First-principles data

With PET-OMAD-S (machine-learned potential), we obtain for Sb2AlNAs2 (P3m1) (remark: without LO-TO splitting) a maximum zone-center phonon frequency (no LO-TO splitting) of 387 cm-1.
Calculations on SnTe2 (R-3m) with HSE06+D3(BJ) (remark: without LO-TO splitting) yield a maximum zone-center phonon frequency (no LO-TO splitting) of 192 cm-1.
With PET-MAD-S 1.6 (machine-learned potential), we obtain for ZrRhPdAu (Pmmm) (remark: without LO-TO splitting) a maximum zone-center phonon frequency (no LO-TO splitting) of 187 cm-1.
Calculations on Al3BN2P2 (P-4m2) with MACE-MPA-0 (machine-learned potential) (remark: without LO-TO splitting) yield a maximum zone-center phonon frequency (no LO-TO splitting) of 621 cm-1.
Calculations on Ni5Ag (P4/mmm) (at the lattice parameters of Pd5Ag) with DFT-PBEsol (remark: doubtful: a control may not isolate what it is meant to, or may not be quite as described; without LO-TO splitting) yield a maximum zone-center phonon frequency (no LO-TO splitting) of 188 cm-1.
Calculations on AlIn2N3 (Imm2) with PET-OMAD-S (machine-learned potential) (remark: without LO-TO splitting) yield a maximum zone-center phonon frequency (no LO-TO splitting) of 667 cm-1.
Calculations on Co4Ti3Fe (Im-3m) with SevenNet-l3i5 (machine-learned potential) (remark: without LO-TO splitting) yield a maximum zone-center phonon frequency (no LO-TO splitting) of 225 cm-1.
With DFT-PBEsol, we obtain for Ca4Ir2Pt2C3N (Fmmm) (at the lattice parameters of Sr4Ir2Pt2C3N) (remark: without LO-TO splitting) a maximum zone-center phonon frequency (no LO-TO splitting) of 960 cm-1.
With DFT-PBEsol, we obtain for SrLa2SnO6 (R-3) (-4.5% uniaxial strain along [11-20], other dimensions held) (remark: without LO-TO splitting) a maximum zone-center phonon frequency (no LO-TO splitting) of 650 cm-1.
With DFT-PBEsol, we obtain for ZrTiSi (Fmmm) (remark: without LO-TO splitting) a maximum zone-center phonon frequency (no LO-TO splitting) of 384 cm-1.
With DFT-r2SCAN, we obtain for HfZr3Ta4N4 (I4mm) (remark: without LO-TO splitting) a maximum zone-center phonon frequency (no LO-TO splitting) of 581 cm-1.
With DFT-PBEsol, we obtain for CdHe2TiF6 (Fm-3m) (remark: without LO-TO splitting) a maximum zone-center phonon frequency (no LO-TO splitting) of 653 cm-1.
Calculations on ordered Ge0.25Si0.75 (Fmm2) with DFT-r2SCAN (remark: without LO-TO splitting) yield a maximum zone-center phonon frequency (no LO-TO splitting) of 509 cm-1. As measured, Ge0.25Si0.75 (diamond-type random alloy, Fd-3m) has a highest zone-centre phonon of 502 cm⁻¹ (film, 300 K, Raman scattering).
With DFT-PBEsol, we obtain for ordered Ga0.4Al0.6P (Imm2) (remark: without LO-TO splitting) a maximum zone-center phonon frequency (no LO-TO splitting) of 444 cm-1.
With PET-OMat-S (machine-learned potential), we obtain for L12 Ni3Fe (Pm-3m) (remark: without LO-TO splitting) a maximum zone-center phonon frequency (no LO-TO splitting) of 278 cm-1.
With PET-OMat-S (machine-learned potential), we obtain for Rb2CrBr4 (I4/mmm) (remark: without LO-TO splitting) a maximum zone-center phonon frequency (no LO-TO splitting) of 199 cm-1.
With HSEsol, we obtain for Ta5Fe (P4/mmm) (remark: without LO-TO splitting) a maximum zone-center phonon frequency (no LO-TO splitting) of 236 cm-1.
Calculations on LaCuO2 (P63/mmc) with AM05 (remark: without LO-TO splitting) yield a maximum zone-center phonon frequency (no LO-TO splitting) of 696 cm-1. Experiment gives LaCuO2 (3-layer polytype, R-3m) a highest zone-centre phonon of 652 cm⁻¹ (powder, Raman).
Calculations on NiAlGe (F-43m) with DFT-PBEsol (remark: without LO-TO splitting) yield a maximum zone-center phonon frequency (no LO-TO splitting) of 294 cm-1.
Calculations on cristobalite-type AlPO4 (I-4) with DFT-PBEsol (remark: without LO-TO splitting) yield a maximum zone-center phonon frequency (no LO-TO splitting) of 1093 cm-1.
Calculations on ordered Si0.1Ge0.9 (I-4m2) (ε_[110] = +0.8%, uniaxial) with DFT (LDA) (remark: without LO-TO splitting) yield a maximum zone-center phonon frequency (no LO-TO splitting) of 399 cm-1.
With r²SCAN+D3(BJ), we obtain for rhombohedral LaGaO3 (R-3c) (ε_[1-100] = +3.6%, uniaxial) (remark: without LO-TO splitting) a maximum zone-center phonon frequency (no LO-TO splitting) of 710 cm-1.
Calculations on LiMgLaPd2 (I-4m2) (+1.6% [100] uniaxial strain, lateral dimensions fixed) with DFT-PBEsol (remark: without LO-TO splitting) yield a maximum zone-center phonon frequency (no LO-TO splitting) of 381 cm-1.
With MACE-MPA-0 (machine-learned potential), we obtain for Sc4PdNi2Cu (R-3m) (+1% biaxial strain in (10-10), no Poisson relaxation) (remark: without LO-TO splitting) a maximum zone-center phonon frequency (no LO-TO splitting) of 203 cm-1.
Calculations on LaNiBi (F-43m) with AM05 (remark: without LO-TO splitting) yield a maximum zone-center phonon frequency (no LO-TO splitting) of 143 cm-1.
Calculations on TiPtCu2 (P4/mmm) (at the lattice parameters of HfPtCu2) with DFT-PBEsol (remark: without LO-TO splitting) yield a maximum zone-center phonon frequency (no LO-TO splitting) of 205 cm-1.
Calculations on RbScTe2 (R-3m) with DFT-PBEsol (remark: without LO-TO splitting) yield a maximum zone-center phonon frequency (no LO-TO splitting) of 234 cm-1.
Calculations on BaSrHgP2 (Cmc21) with DFT-HSE06 (remark: without LO-TO splitting) yield a maximum zone-center phonon frequency (no LO-TO splitting) of 255 cm-1.
Calculations on MgLuYAl (F-43m) with DFT-r2SCAN (remark: without LO-TO splitting) yield a maximum zone-center phonon frequency (no LO-TO splitting) of 247 cm-1.
Calculations on InGa5P3Sb3 (P3m1) with PET-MAD-S 1.6 (machine-learned potential) (remark: without LO-TO splitting) yield a maximum zone-center phonon frequency (no LO-TO splitting) of 362 cm-1.
With DFT-HSE06, we obtain for MgZnNa2F6 (Fm-3m) (remark: without LO-TO splitting) a maximum zone-center phonon frequency (no LO-TO splitting) of 572 cm-1.
With DFT-r2SCAN, we obtain for Rh3PtAl4 (Pmmm) (pressurized to 1.5 GPa) (remark: without LO-TO splitting) a maximum zone-center phonon frequency (no LO-TO splitting) of 341 cm-1.